{"formula": "tetragonal LiPmSb2", "sg": "#129", "xc": "r²SCAN+rVV10", "volume per atom [Å³/atom]": 25.1}
{"formula": "orthorhombic Zr3Mn4Si4", "sg": "#71", "xc": "r²SCAN", "volume per atom [Å³/atom]": 15.6}
{"formula": "cubic titanium (Ti)", "sg": "#229", "case": "spin-paired calculation", "xc": "r²SCAN", "volume per atom [Å³/atom]": 17.2, "measured": "Ti (Im-3m): volume = 17.68 Å³/atom (298 K, diffraction)"}
{"formula": "W11Ru4", "sg": "P42/mnm", "xc": "r²SCAN", "volume per atom [Å³/atom]": 15.4}
{"formula": "rhombohedral Bi3InO6", "sg": "#148", "xc": "HSE", "volume per atom [Å³/atom]": 16.7}
{"formula": "monoclinic BiInS2", "sg": "#14", "case": "spin-paired calculation", "xc": "r²SCAN+rVV10", "volume per atom [Å³/atom]": 26.4}
{"formula": "tetragonal Cs2HgSiTe4", "sg": "#121", "xc": "r²SCAN+rVV10", "volume per atom [Å³/atom]": 37.5}
{"formula": "ScPtGe", "sg": "Pnma", "xc": "r²SCAN", "volume per atom [Å³/atom]": 17.4}
{"formula": "wurtsalt ZnZrN2", "sg": "#156", "xc": "r²SCAN+rVV10", "volume per atom [Å³/atom]": 12.2}
{"formula": "Al3BC3", "sg": "P63cm", "xc": "r²SCAN", "volume per atom [Å³/atom]": 11.4}
{"formula": "δ′-Ti2N", "sg": "I41/amd", "case": "no spin", "xc": "r²SCAN+rVV10", "volume per atom [Å³/atom]": 12.5, "measured": "Ti2N (I41/amd): volume = 12.58 Å³/atom (diffraction)"}
{"formula": "tetragonal AgAl3As2Se2", "sg": "#115", "xc": "r²SCAN+rVV10", "volume per atom [Å³/atom]": 23.5}
{"formula": "C49 hafnium disilicide", "xc": "r²SCAN+rVV10", "volume per atom [Å³/atom]": 16.1, "measured": "volume = 16.23 Å³/atom (diffraction)"}
{"formula": "triclinic Bi8Al7Cr(BO3)16", "sg": "#1", "xc": "r²SCAN", "volume per atom [Å³/atom]": 13.3}
{"formula": "ZrGeO3", "sg": "R-3", "xc": "r²SCAN+rVV10", "volume per atom [Å³/atom]": 15.6}
{"formula": "orthorhombic Ti3B3N", "sg": "#63", "xc": "r²SCAN", "volume per atom [Å³/atom]": 9.4}
{"formula": "tetragonal Ba7TiW8O32", "sg": "#82", "xc": "B3LYP", "volume per atom [Å³/atom]": 16.9}
{"formula": "Ti15Sb", "sg": "P-6m2", "case": "no spin", "xc": "r²SCAN", "volume per atom [Å³/atom]": 17.4}
{"formula": "monoclinic Co5Ni2", "sg": "#12", "xc": "r²SCAN", "volume per atom [Å³/atom]": 10.7}
{"formula": "tetragonal DyBi2O4Cl", "sg": "#123", "xc": "r²SCAN", "volume per atom [Å³/atom]": 16.7, "measured": "volume = 16.52 Å³/atom (diffraction)"}
{"formula": "monoclinic Sr8Y3Cu8CrNb4O32", "sg": "#8", "xc": "r²SCAN+U", "volume per atom [Å³/atom]": 12.3}
{"formula": "orthorhombic Cd2BeTe3", "sg": "#36", "xc": "r²SCAN+rVV10", "volume per atom [Å³/atom]": 29.9}
{"formula": "orthorhombic NdMn4Si2", "sg": "#65", "xc": "r²SCAN", "volume per atom [Å³/atom]": 17.2}
{"formula": "orthorhombic InGaS3", "sg": "#36", "xc": "r²SCAN+rVV10", "volume per atom [Å³/atom]": 22.3}